Simulation summary

PBEsol predicts that Al$_{8}$Mn$_{4}$Sc (I4/mmm) has an atomic volume of 14 Å^3/atom. Measurements on it find a volume of 14.99 Å³/atom (diffraction).
SevenNet-l3i5 (machine-learned potential) predicts that Zn2TiMnO6 (P4/mmm) has an atomic volume of 11 Å^3/atom.
PBE predicts that GeSiN$_{2}$O (Cm) (-1.6% (100) biaxial strain) has an atomic volume of 13 Å^3/atom.
SevenNet-l3i5 (machine-learned potential) gives V$_{2}$Ti$_{3}$CN$_{4}$ (R3m) (under an applied pressure of 12 GPa) an atomic volume of 9 Å^3/atom.
SevenNet-l3i5 (machine-learned potential) gives TiCu (P63/mmc) an atomic volume of 15 Å^3/atom. In the lab, TiCu (P4/mmm) shows a volume of 14.08 Å³/atom (diffraction).
MACE-MPA-0 (machine-learned potential) predicts that LiTaO3 (Cmcm) has an atomic volume of 15 Å^3/atom. In the lab, LiTaO3 (R3c) shows a volume of 10.56 Å³/atom (diffraction).
CHGNet 0.3.0 (machine-learned potential) predicts that Al$_{4}$GaP$_{3}$As$_{2}$ (Imm2) has an atomic volume of 22 Å^3/atom.
MEAM (force field) predicts that Co$_{4}$Fe$_{3}$ (R-3m) (+1.6% uniaxial deformation along [11-20]) has an atomic volume of 12 Å^3/atom.
PBE predicts that MgCa$_{3}$ (Fm-3m) has an atomic volume of 36 Å^3/atom.
GFN1-xTB (tight binding) predicts that rhombohedral graphite (C) (R-3m) (+2% (0001) biaxial strain) has an atomic volume of 9 Å^3/atom. When unstrained C (R-3m) is measured, the volume is 8.74 Å³/atom (diffraction).
PBE predicts that In4Al2P3As3 (Pmm2) (-2% biaxial strain in the (001) plane) has an atomic volume of 25 Å^3/atom.
PET-OMat-S (machine-learned potential) gives Zn$_{4}$Te$_{2}$SSe (P1) an atomic volume of 26 Å^3/atom.
PET-MAD-S 1.6 (machine-learned potential) gives HgPbSe$_{2}$ (R-3m) an atomic volume of 27 Å^3/atom.
rSCAN gives rock-salt YSe (Fm-3m) an atomic volume of 24 Å^3/atom. When it is measured, the volume is 23.19 Å³/atom (diffraction).
PBEsol gives Ni$_{2}$RuTiSi$_{8}$ (P2/m) an atomic volume of 14 Å^3/atom.
r2SCAN predicts that ZrLaNO$_{2}$ (I2$_{1}$2$_{1}$2$_{1}$) has an atomic volume of 14 Å^3/atom.
PET-OMat-S+D3(BJ) (machine-learned potential) gives BiSb$_{3}$Te$_{6}$ (R3m) (-1.2% uniaxial deformation along [1-100]) an atomic volume of 32 Å^3/atom.
vdW-DF-cx predicts that TiSnS$_{3}$Se (P3m1) (under an applied pressure of 6 GPa) has an atomic volume of 19 Å^3/atom.
r2SCAN predicts that V$_{2}$Ti$_{3}$N$_{5}$ (R-3m) (under an applied pressure of 10 GPa) has an atomic volume of 9 Å^3/atom.
PBE predicts that CoAuGe2 (Pmn21) has an atomic volume of 16 Å^3/atom.
PBE predicts that Cu$_{5}$Mn$_{2}$Nb$_{8}$ (P4$_{2}$/mnm) has an atomic volume of 16 Å^3/atom.
PBE+D3(BJ) predicts that GaIn$_{3}$P$_{4}$ (P-43m) has an atomic volume of 24 Å^3/atom.
rigid-ion Morse (force field) predicts that Sc$_{2}$CaSi$_{2}$O$_{8}$ (P-3c1) (-1.6% (0001) biaxial strain) has an atomic volume of 14 Å^3/atom.
SevenNet-l3i5 (machine-learned potential) gives MoTi (Cmmm) (-0.8% uniaxial deformation along [010]) an atomic volume of 16 Å^3/atom.
PBE gives C14 Al$_{2}$Hf (+0.8% (0001) biaxial strain) an atomic volume of 18 Å^3/atom.
PBE+D3(BJ) predicts that BaS$_{2}$ (I4/mmm) has an atomic volume of 28 Å^3/atom. Experimentally, BaS2 (C2/c) has a volume of 29.04 Å³/atom (diffraction).
SevenNet-0 (machine-learned potential) predicts that Sr$_{3}$Ba$_{3}$K$_{2}$ (R3m) has an atomic volume of 60 Å^3/atom.
LDA gives NiPtCoFe (Pmmm) an atomic volume of 12 Å^3/atom.
SevenNet-l3i5 (machine-learned potential) predicts that Hf$_{2}$Sc$_{3}$N$_{3}$O$_{4}$ (Immm) has an atomic volume of 13 Å^3/atom.
AM05 gives HfSiO$_{4}$ (F-43m) an atomic volume of 23 Å^3/atom. When HfSiO4 (I41/amd) is measured, the volume is 10.73 Å³/atom (diffraction).
EAM (force field) gives CuAu$_{2}$Co (C2/m) (under an applied pressure of 6 GPa) an atomic volume of 14 Å^3/atom.
PBE gives Ni$_{2}$TiSrSb$_{2}$ (R3m) an atomic volume of 22 Å^3/atom.